PBEsol gives Cd$_{3}$S$_{2}$Se [P3m1, #156] (+2% axial strain along [0001] at fixed cross-section) a total energy per atom referenced to zero strain of 2.495 meV/atom and an axial stress under uniaxial loading (tensile positive) of 1.807 GPa. MACE-MPA-0 (machine-learned potential) gives Li6O2ClBr [P4/mmm] (-2% biaxial strain in the (001) plane) a total energy per atom referenced to zero strain of 3.536 meV/atom and an average in-plane normal stress (+ tensile, − compressive) of -2.333 GPa. PBE gives AlLaO$_{3}$ [I4/mcm, #140] (under uniaxial strain of +2% in the [001] direction) a mean atomic volume of 11 Å3/atom. In experiments on unstrained AlLaO3 (Pm-3m), the volume is 11.11 Å³/atom (diffraction). GFN1-xTB (tight binding) gives GaP [R-3m] (-0.75% biaxial strain in the (0001) plane) a mean atomic volume of 23 Å3/atom. In the lab, unstrained GaP (F-43m) shows a volume of 20.24 Å³/atom (diffraction). PBE gives cubic CdS [F$\bar{4}$3m, #216] (+1.5% axial strain along [111] at fixed cross-section) a lowest zone-centre optic mode frequency (negative when imaginary) of 210.6 cm⁻¹. r2SCAN gives delafossite-type TaCuN$_{2}$ (-0.8% isotropic strain within the (10$\bar{1}$0) plane) a length of lattice vector a of 3.148 Å, a c of 17.29 Å, a mass per unit volume of 9.208 g/cm3, an average nearest-neighbor distance ⟨d$_{NN}$⟩ of 1.899 Å, a smallest first-neighbour distance of tantalum of 2.089 Å and a longest Ta–neighbour distance in the first coordination sphere of 2.099 Å. Experiment gives unstrained TaCuN2 (R-3m) a = 3.136, c = 17.438 Å (293 K, diffraction). MACE-MPA-0 (machine-learned potential) gives Y$_{2}$OTe$_{2}$ [P$\bar{6}$m2, #187] a formation energy of -1.9 eV atom⁻¹. revPBE gives hexagonal WO3 [P6/mmm] (remark: doubtful: it includes the strain energy of another functional's geometry) a formation energy of -2.0 eV atom⁻¹. Experimentally, WO3 (P21/c) has a formation enthalpy of -200.84 kcal/mol (298 K). PBEsol predicts that spinel Ni$_{3}$O$_{4}$ (+1% isotropic strain within the (001) plane) has a mean atomic volume of 9 Å3/atom. MACE-MPA-0 (machine-learned potential) predicts that Fe$_{2}$RbS$_{3}$ [Cmcm, #63] (under uniaxial strain of +1.6% in the [100] direction) has a total energy per atom referenced to zero strain of 0.740 meV/atom and an axial stress under uniaxial loading (tensile positive) of 0.653 GPa. PBEsol0 predicts that Al$_{2}$ScYO$_{6}$ [P2$_{1}$/c, #14] has a calculated min. direct gap of 5.583 eV. LDA predicts that a 2D slab of VTiTe$_{4}$ has a D(E) averaged from about 0.2 eV below to about 0.2 eV above E$_{F}$ of 0.646 states/eV per atom, a spin polarisation near the Fermi level of 30.00 % and a largest local magnetic moment (spin contribution) of 1.117 μB. PBE predicts that ZnCdMgO$_{3}$ [P3m1, #156] (remark: without LO-TO splitting) has a highest-frequency Γ mode without LO–TO splitting of 507 cm⁻¹. PBE gives In$_{2}$NAs [R3m, #160] a D(E) averaged from about 0.2 eV below to about 0.2 eV above E$_{F}$ of 0.195 states/eV per atom and a mean magnitude of the group velocity on the Fermi surface of 3.693 10⁵ m/s. PET-OMAD-S (machine-learned potential) predicts that fluorite-type PtAl2 [Fm-3m] (-1% biaxial strain in the (001) plane) has a lowest zone-centre optic mode frequency (negative when imaginary) of 241.5 cm⁻¹. revPBE gives MoHfLi$_{2}$O$_{6}$ [R3, #146] ((0001) in-plane biaxial strain of +1.6%, no out-of-plane cell relaxation) a total energy per atom referenced to zero strain of 5.025 meV/atom and an average in-plane normal stress (+ tensile, − compressive) of 4.018 GPa.